Computed values

We ran CHGNet 0.3.0 (machine-learned potential) on ordered Ga0.25Al0.75As (Amm2) (uniaxial [100] strain of -1.5%) and found that its volume is 23.5 Å³ per atom.
We ran GGA-PBEsol on MnCoPd3Ni3 (P-4m2) (-0.5% equibiaxial strain in (001)) and found that its volume is 12.3 Å³ per atom.
When Ir2GeSi (Pmn21) (-2% uniaxial strain along [100]) is calculated with PET-OMAD-S (machine-learned potential), the volume is 14.6 Å³ per atom.
We ran r2SCAN meta-GGA on In (Im-3m) (under 1 GPa pressure) and found that its volume is 25.8 Å³ per atom. In experiments on In (I4/mmm) at ambient pressure, the volume is 26.02 Å³/atom (diffraction).
We ran PET-OMat-S+D3(BJ) (machine-learned potential) on 4H-SiC (P63mc) and found that its volume is 10.3 Å³ per atom. Experimentally, SiC (R3m) has a volume of 10.35 Å³/atom (diffraction).
When RuSe2 (Pnnm) is calculated with GGA-PBEsol, the volume is 18.0 Å³ per atom. When RuSe2 (Pa-3) is measured, the volume is 17.41 Å³/atom (diffraction).
We ran EAM (force field) on MgAg6 (I4/mmm) (-0.5% uniaxial strain along [100]) and found that its volume is 17.8 Å³ per atom.
When ZrGe3O8 (Cmmm) is calculated with GGA-PBEsol, the volume is 10.3 Å³ per atom.
When ordered LiCaAs0.5Sb0.5 (P4mm) is calculated with GGA-PBE, the volume is 29.9 Å³ per atom.
When ordered MgSi0.5Ge0.5N2 (Pc) (+0.75% equibiaxial strain in (010)) is calculated with MACE-MPA-0 (machine-learned potential), the volume is 11.6 Å³ per atom.
When TiTa2NbO8 (Immm) (uniaxial [100] strain of +2%) is calculated with r2SCAN meta-GGA, the volume is 11.6 Å³ per atom.
When AgPd (P3m1) is calculated with EAM (force field), the volume is 15.9 Å³ per atom.
We ran MACE-MPA-0 (machine-learned potential) on BaSrHfNbO6 (P4/nmm) and found that its volume is 14.3 Å³ per atom.
We ran optB86b-vdW on Cs4CdAsP (R3m) and found that its volume is 45.3 Å³ per atom.
We ran MACE-MPA-0+D3(BJ) (machine-learned potential) on CsTlBrF2 (Imm2) (uniaxial [001] strain of -1%) and found that its volume is 27.7 Å³ per atom.
When ordered NiSi0.75Ge0.25 (Pm) (uniaxial [100] strain of +3%) is calculated with GGA-PBE, the volume is 12.7 Å³ per atom.
When ordered YGaAl0.5In0.5N3 (P1) (P1 configuration, 43% heteroatomic pairs) is calculated with PET-MAD-S 1.6+D3(BJ) (machine-learned potential), the volume is 13.6 Å³ per atom.
We ran GGA-PBE on Ti3NbN4 (I4/mmm) (-0.5% equibiaxial strain in (110)) and found that its volume is 9.8 Å³ per atom.
We ran GGA-PBEsol on Ta2O5 (Pmm2) and found that its volume is 12.4 Å³ per atom. Measurements on Ta2O5 (Pmmm) find a volume of 12.73 Å³/atom (diffraction).
When alpha-MoSi2 (I4/mmm) (-0.75% equibiaxial strain in (110)) is calculated with GGA-PBE, the volume is 13.4 Å³ per atom. As measured, unstrained MoSi2 (I4/mmm) has a volume of 13.42 Å³/atom (diffraction).
When α-quartz SiO2 (P3221) (+1.2% equibiaxial strain in (0001)) is calculated with PET-MAD-S 1.6 (machine-learned potential), the volume is 12.9 Å³ per atom. As measured, unstrained SiO2 (P3121) has a volume of 12.58 Å³/atom (diffraction).
When GeSi2O6 (C222) (uniaxial [100] strain of +1%) is calculated with PET-OMat-S+D3(BJ) (machine-learned potential), the volume is 14.7 Å³ per atom.
We ran r2SCAN meta-GGA on Ba2ScNbSe6 (Fm-3m) and found that its volume is 27.7 Å³ per atom.
We ran GGA-PBEsol on Au3Cu3Sn5Bi (P3m1) (+0.8% equibiaxial strain in (0001)) and found that its volume is 21.1 Å³ per atom.
When Ti3NbO8 (P2/m) is calculated with SevenNet-l3i5 (machine-learned potential), the volume is 11.1 Å³ per atom.
When ordered Hg0.5Zn0.5Se (P63mc) is calculated with PBE+D3(BJ), the volume is 25.9 Å³ per atom.
When Te8O (C2) is calculated with GGA-PBE, the volume is 31.8 Å³ per atom.
We ran AM05 on CsYCdSe3 (Cmcm) and found that its volume is 31.7 Å³ per atom. When it is measured, the volume is 30.91 Å³/atom (153 K, diffraction).
We ran DFT-LDA on Ag2O3 (Pn-3m) and found that its volume is 12.0 Å³ per atom. As measured, Ag2O3 (Fdd2) has a volume of 12.36 Å³/atom (diffraction).
When ordered Ba0.5Sr0.5ZrO3 (Amm2) (uniaxial [001] strain of -0.5%) is calculated with GGA-PBEsol, the volume is 14.4 Å³ per atom.
We ran EAM (force field) on Co2PdNi4 (R-3m) (+2.4% equibiaxial strain in (0001)) and found that its volume is 12.0 Å³ per atom.
We ran vdW-DF-C09 on SrAuAs (P63/mmc) and found that its volume is 24.4 Å³ per atom.